First-principles data

Ta3Nb3Al4 [Amm2] was studied in DFT (PBE), where its volume equals 17.1 Å³/atom. trigonal ordered Ga0.5Al0.5As [P3m1, trigonal] (biaxially strained by +2.4% in the (0001) plane) was studied in GFN1-xTB (tight binding), where its volume equals 23.6 Å³/atom. Within DFT (PBEsol), B2 AlCo [Pm-3m, cubic] is found to have a volume of 11.2 Å³/atom. trigonal Nb2TaC3 [P-3m1, trigonal] was studied in DFT (PBE), where its volume equals 11.3 Å³/atom. Within DFT (PBEsol), rhombohedral LaCsCl4 [R-3m, rhombohedral] is found to have a volume of 32.5 Å³/atom. Within DFT (PBE), Sr2Pb2As3Cl3 [Cm] is found to have a volume of 29.3 Å³/atom. Within DFT (PBEsol), monoclinic ordered Ta0.25Nb0.75Se2 [P2/m, monoclinic] (biaxially strained by +1% in the (100) plane) is found to have a volume of 21.5 Å³/atom. trigonal AlIn2Sb3 [P3m1, trigonal] was studied in DFT (PBE), where its volume equals 34.4 Å³/atom. Within GFN1-xTB (tight binding), WMoS3Se [P3m1] (-0.8% biaxial strain in the (0001) plane) (remark: doubtful: it relaxed to a cell whose proportions differ from the given one's by over 8%) is found to have a volume of 17.5 Å³/atom. cubic In2IrLi [Fm-3m, cubic] was studied in PET-OMat-S (machine-learned potential), where its volume equals 17.5 Å³/atom. Experimentally, it has a volume of 16.88 Å³/atom (diffraction). hexagonal Ni2NBr [P-6m2, hexagonal] (pressurized to 10 GPa) was studied in SevenNet-l3i5 (machine-learned potential), where its volume equals 12.4 Å³/atom. LiZnAuSn [F-43m] (at 4.5 GPa) was studied in DFT (r2SCAN), where its volume equals 16.6 Å³/atom. orthorhombic Ag2Sr [Imma, orthorhombic] (biaxially strained by +2% in the (001) plane) was studied in DFT (PBE), where its volume equals 26.9 Å³/atom. As measured, unstrained Ag2Sr (Imma) has a volume of 25.57 Å³/atom (diffraction). tetragonal ZrCo2Si2 [I4/mmm, tetragonal] (biaxially strained by +1% in the (001) plane) was studied in DFT (PBE), where its volume equals 13.7 Å³/atom. zinc-blende MgO was studied in DFT (PBE), where its volume equals 12.6 Å³/atom. In the lab, MgO (Fm-3m) shows a volume of 9.34 Å³/atom (diffraction). Within GFN1-xTB (tight binding), trigonal ordered WS0.75SeTe0.25 [P3m1, trigonal] (pressurized to 1.5 GPa) is found to have a volume of 17.7 Å³/atom.